Simulation summary

1. ZrGe3O8 [Cm]: GGA-PBE V/N 12 Å^3/atom
2. lutetium tantalate (LuTaO4) [P-4m2]: SevenNet-0 (machine-learned potential) V/N 11 Å^3/atom [experiment: LuTaO4 (P2/c): volume = 11.92 Å³/atom (diffraction)]